Simulation summary

With rVV10, we obtain for PtLi3Sn4 in P2/m a D(E) averaged from about 0.2 eV below to about 0.2 eV above EF of 0.401 states/eV per atom.
With DFT (r2SCAN), we obtain for ordered Hf0.75Zr0.25N in C2/m (uniaxial strain ε = -1.5% along [010]) a D(E) averaged from about 0.2 eV below to about 0.2 eV above EF of 0.293 states/eV per atom, an E(ε) − E(0) of 3.236 meV atom⁻¹ and an axial stress under uniaxial loading (tensile positive) of -5.718 GPa.
With DFT (PBEsol), we obtain for GeAs2S2Te2 in I-4m2 a D(E) averaged from about 0.2 eV below to about 0.2 eV above EF of 0.351 states/eV per atom.
Calculations on TaW2 in I4/mmm with revPBE yield a D(E) averaged from about 0.2 eV below to about 0.2 eV above EF of 0.401 states/eV per atom and an average band velocity magnitude at EF of 7.349 10⁵ m/s.
Calculations on CuSn4 in Ccce (+3% biaxial strain in the (010) plane, other dimensions held) with DFT (PBE) (remark: doubtful) yield a D(E) averaged from about 0.2 eV below to about 0.2 eV above EF of 0.522 states/eV per atom and an E(ε) − E(0) of 15.88 meV atom⁻¹.
With DFT (LDA), we obtain for NbMo in Cmmm ((100)-plane biaxial strain: +3%) a D(E) averaged from about 0.2 eV below to about 0.2 eV above EF of 0.663 states/eV per atom, an average band velocity magnitude at EF of 7.227 10⁵ m/s, an E(ε) − E(0) of 36.91 meV atom⁻¹ and a mean biaxial stress (tension positive) of 12.03 GPa.
With DFT (PBEsol), we obtain for Fe5Co4Ni in P4/mmm ((001)-plane biaxial strain: +1%) a D(E) averaged from about 0.2 eV below to about 0.2 eV above EF of 0.928 states/eV per atom, a degree of spin polarisation around EF of -70.43 %, a largest on-site spin moment of 2.725 μ_B, an E(ε) − E(0) of 1.349 meV atom⁻¹ and a mean biaxial stress (tension positive) of 2.222 GPa.
Calculations on BaSrPd4Sb4 in C2/m with DFT (PBE) yield a D(E) averaged from about 0.2 eV below to about 0.2 eV above EF of 0.463 states/eV per atom.
With DFT (PBEsol), we obtain for AuInSn2 in P-3m1 a D(E) averaged from about 0.2 eV below to about 0.2 eV above EF of 0.357 states/eV per atom and an average band velocity magnitude at EF of 9.323 10⁵ m/s.
With DFT (LDA), we obtain for a two-dimensional crystal of MoReS4 (biaxially strained in plane by +1.6%) a D(E) averaged from about 0.2 eV below to about 0.2 eV above EF of 0.529 states/eV per atom, an E(ε) − E(0) of 5.057 meV atom⁻¹ and an average in-plane stress (tensile positive) of 1.750 N/m.
Calculations on 4H-Ag (+3% [0001]/[11-20] shear strain) with DFT (PBE) (remark: doubtful: the differences between the cells may be largely numerical noise or rounding) yield a D(E) averaged from about 0.2 eV below to about 0.2 eV above EF of 0.281 states/eV per atom.
With WC, we obtain for Hf2V2GeSi in P4mm a D(E) averaged from about 0.2 eV below to about 0.2 eV above EF of 0.443 states/eV per atom.
With DFT (PBE), we obtain for YFeSi in P4/nmm a D(E) averaged from about 0.2 eV below to about 0.2 eV above EF of 0.879 states/eV per atom.
With DFT (PBEsol), we obtain for Zr2V2WRe in C2/m (+4.5% [010]/[100] shear strain) a D(E) averaged from about 0.2 eV below to about 0.2 eV above EF of 0.789 states/eV per atom, an E(ε) − E(0) of 7.486 meV atom⁻¹ and a shear stress τ of 3.226 GPa.
With MS2, we obtain for SbNbS4 in P-6m2 (+1% biaxial strain in the (0001) plane) a D(E) averaged from about 0.2 eV below to about 0.2 eV above EF of 0.660 states/eV per atom.
Calculations on Cu2Mn2AsSb in P4mm with DFT (PBE) yield a D(E) averaged from about 0.2 eV below to about 0.2 eV above EF of 0.357 states/eV per atom, a degree of spin polarisation around EF of -2.25 % and a largest on-site spin moment of 3.233 μ_B.
Calculations on ordered Ta0.5Nb0.5N in P4/mmm with DFT (LDA) (remark: doubtful) yield a D(E) averaged from about 0.2 eV below to about 0.2 eV above EF of 0.450 states/eV per atom.
With DFT (PBE), we obtain for Au3La in Fm-3m (remark: doubtful) a D(E) averaged from about 0.2 eV below to about 0.2 eV above EF of 0.356 states/eV per atom.
With DFT (LDA), we obtain for ordered Hf0.5Ti0.5N in C2/m ((001)-plane biaxial strain: +2.4%) a D(E) averaged from about 0.2 eV below to about 0.2 eV above EF of 0.441 states/eV per atom.
With DFT (LDA), we obtain for NbSbBr in P3m1 a D(E) averaged from about 0.2 eV below to about 0.2 eV above EF of 0.663 states/eV per atom and an average band velocity magnitude at EF of 3.671 10⁵ m/s.
With DFT (PBEsol), we obtain for ordered Sn0.5Ge2.5V2 in I-4 a D(E) averaged from about 0.2 eV below to about 0.2 eV above EF of 0.911 states/eV per atom.
With WC, we obtain for NbTeF2 in P4/mmm a D(E) averaged from about 0.2 eV below to about 0.2 eV above EF of 0.565 states/eV per atom and an average band velocity magnitude at EF of 4.699 10⁵ m/s.
With WC, we obtain for Ca3Pb in Pm-3m ((110)-plane biaxial strain: +1%) (remark: doubtful: the average over energy may be far from the value at the Fermi level itself, and can even change the other way) a D(E) averaged from about 0.2 eV below to about 0.2 eV above EF of 0.750 states/eV per atom and an average band velocity magnitude at EF of 1.691 10⁵ m/s.
Calculations on B27 FeB (AFM stacking of FM (010) layers) with DFT (r2SCAN) yield a D(E) averaged from about 0.2 eV below to about 0.2 eV above EF of 0.406 states/eV per atom and a largest on-site spin moment of 1.761 μ_B. In experiments on FeB (Pnma), the ordered moment is 1.1 μB (for Fe, 4 K, magnetisation).